Computed values

compound & space group & system & method & result & measured \\
\hline
C4H8N10O8 & P-1 & at 6 GPa & r2SCAN+D3(BJ) & a-axis length 5.511 Å; lattice parameter b 6.834 Å; unit-cell parameter c 7.394 Å; density ρ 2.259 g/cc; nearest-neighbor distance averaged over all atoms 1.194 Å; minimum first-shell coordination distance d_min of O 1.220 Å & C4H8N10O8 (P-1): a = 5.769, b = 7.321, c = 8.406 Å (single crystal, 296 K, single-crystal X-ray diffraction, on the paper's own axes) \\
GeO₄Sn & Cmmm & +1.2% equibiaxial strain in (100) & r2SCAN & a-axis length 6.402 Å; lattice parameter b 6.629 Å; unit-cell parameter c 3.087 Å; density ρ 6.473 g/cc; nearest-neighbor distance averaged over all atoms 1.930 Å; minimum first-shell coordination distance d_min of Ge 1.871 Å & - \\
BiTaO4 & I41/amd & - & HSE06 & a-axis length 7.450 Å; unit-cell parameter c 6.795 Å; density ρ 7.993 g/cc; nearest-neighbor distance averaged over all atoms 1.934 Å & BiTaO4 (phase not stated): density 9.149 g/cm³ (from XRD lattice parameters) \\
InGa3Al4As8 & C2 & at 3 GPa & HSE06 & a-axis length 11.31 Å; lattice parameter b 11.32 Å; unit-cell parameter c 7.998 Å; density ρ 4.726 g/cc; nearest-neighbor distance averaged over all atoms 2.436 Å; minimum first-shell coordination distance d_min of Ga 2.424 Å & - \\
Ba₂O₆ScSr & Fm3̄m & P = 8 GPa & r2SCAN & a-axis length 8.529 Å; density ρ 5.388 g/cc; nearest-neighbor distance averaged over all atoms 2.235 Å; minimum first-shell coordination distance d_min of Sc 2.008 Å; maximum first-shell bond length around scandium 2.008 Å; volume change -8.598 % & - \\
Hg₂LiTe₄Tl & Fmm2 & - & PBEsol & a-axis length 9.159 Å; lattice parameter b 9.160 Å; unit-cell parameter c 12.95 Å; density ρ 6.866 g/cc; nearest-neighbor distance averaged over all atoms 2.762 Å & - \\
Mo₁₅Se₁₉Sn₂ & R3̄c & -3% equibiaxial strain in (0001) & r2SCAN & a-axis length 9.466 Å; unit-cell parameter c 60.49 Å; density ρ 6.744 g/cc; nearest-neighbor distance averaged over all atoms 2.568 Å; minimum first-shell coordination distance d_min of Se 2.518 Å; maximum first-shell bond length around selenium 2.819 Å & - \\
Nb4Mo8IrRh3 & Cm & +3% biaxial strain in the (001) plane & r2SCAN & a-axis length 10.35 Å; lattice parameter b 10.32 Å; unit-cell parameter c 7.106 Å; density ρ 10.33 g/cc; nearest-neighbor distance averaged over all atoms 2.589 Å; minimum first-shell coordination distance d_min of Mo 2.471 Å & - \\
Hf₃N₅Ta₂ & C2/m & +2.4% equibiaxial strain in (001) & r2SCAN & a-axis length 10.85 Å; lattice parameter b 3.231 Å; unit-cell parameter c 7.591 Å; density ρ 13.91 g/cc; nearest-neighbor distance averaged over all atoms 2.208 Å; minimum first-shell coordination distance d_min of Ta 2.213 Å & - \\
O₅Ti₄ & I4/m & - & r2SCAN & a-axis length 6.596 Å; unit-cell parameter c 4.143 Å; density ρ 5.001 g/cc; nearest-neighbor distance averaged over all atoms 2.034 Å; minimum first-shell coordination distance d_min of O 2.002 Å; maximum first-shell bond length around oxygen 2.132 Å & a = 6.632, c = 4.156 Å (tetragonal, phase stable below 720 C, X-ray diffraction) \\
Ba₂Fe₃O₉Sr & P3̄m1 & - & r2SCAN & a-axis length 5.524 Å; unit-cell parameter c 6.756 Å; density ρ 6.267 g/cc; nearest-neighbor distance averaged over all atoms 2.110 Å & - \\
Ge₄SeTe₃ & Pm & [100] axis strained uniaxially by +0.8% & r2SCAN+rVV10 & a-axis length 4.348 Å; lattice parameter b 4.104 Å; unit-cell parameter c 12.00 Å; density ρ 5.837 g/cc; nearest-neighbor distance averaged over all atoms 2.710 Å; minimum first-shell coordination distance d_min of Te 2.759 Å & - \\